Simulation summary

ScVZn2 (P4/mmm, tetragonal), +1.2% shear deformation between [100] and [001]
functional: DFT (PBEsol)
mean nearest-neighbor separation: 2.680 Å
smallest first-neighbour distance of vanadium: 2.631 Å
first-shell V bond distance (max.): 2.649 Å

tantalum monocarbide (P63mc, hexagonal)
functional: PET-OMat-S (machine-learned potential)
volume per atom: 14.1 A^3/atom
lab value: TaC (Fm-3m): volume 11.04 Å³/atom (diffraction)

LaYCr2O6 (R3, rhombohedral), under 2.5 GPa
functional: DFT (PBE)
maximum local spin moment: 2.513 Bohr magnetons

rock salt strontium selenide (Fm-3m, cubic)
functional: DFT (PBE)
electron effective mass: 0.39 m₀

CuP2BiSe6 (P-31c), +1.5% uniaxial strain along [11-20], other dimensions held
functional: PBE+D3(BJ)
energy relative to the unstrained structure: 0.865 meV atom⁻¹
tension-positive uniaxial stress: 1.080 GPa

LaYAl2O6 (P4/mmm, tetragonal)
functional: DFT (PBE)
volume per atom: 10.7 A^3/atom

MoFeNi2 (Pmmm, orthorhombic)
functional: DFT (PBEsol)
DOS within ~0.4 eV of EF: 0.986 states/eV per atom
maximum local spin moment: 2.256 Bohr magnetons

AgCu5Sn2 (Amm2, orthorhombic)
functional: DFT (PBE)
formation energy from the elements: 0.04 eV per atom

Li2TaNbSe6 (R3)
functional: DFT (PBE)
ρ: 5.673 g cm⁻³
mean nearest-neighbor separation: 2.516 Å
lattice constant a: 6.631 Å
c-axis length: 17.56 Å
mean bond length between the Se site and its 4 nearest neighbours: 2.648 Å

NbReS2Se2 (P-6m2, hexagonal)
functional: DFT-LDA
net magnetic moment μ: 0.00 μ_B/atom

LaCeH6 (R-3m, rhombohedral), (11-20)-plane biaxial strain: -3.6%
functional: DFT (PBEsol)
remark: doubtful
DOS within ~0.2 eV of EF: 0.888 states/eV per atom

selenium (P3121, trigonal), uniaxial [0001] strain of +1%
functional: optB88-vdW
remark: without LO-TO splitting
highest-frequency Γ mode without LO–TO splitting: 193 1/cm
lab value: unstrained Se (trigonal, P3121): highest zone-centre phonon 237 cm⁻¹ (A1 mode, Raman scattering)

Ga3Al3P4As2 (Pmm2, orthorhombic)
functional: r2SCAN meta-GGA
volume per atom: 21.2 A^3/atom

Na2TaNbO6 (Pmm2, orthorhombic), under 3 GPa
functional: DFT (PBEsol)
remark: doubtful
directionally averaged hole effective mass (harmonic mean): 1.588 m₀

Ge2SbGaS5 (P3m1, trigonal)
functional: rev-vdW-DF2
theoretical E_gap: 0.26 eV

SrAl2HfO6 (R32)
functional: r2SCAN meta-GGA
electron effective mass: 0.73 m₀